First-principles data

Ga1 In1 Li2 O4 [P2/m, No. 10] by PBEsol → volume 9.9 Å^3/atom
tetragonal strontium titanium oxide by PET-OMat-S (machine-learned potential) → volume 12.2 Å^3/atom [measured: volume 11.84 Å³/atom (diffraction)]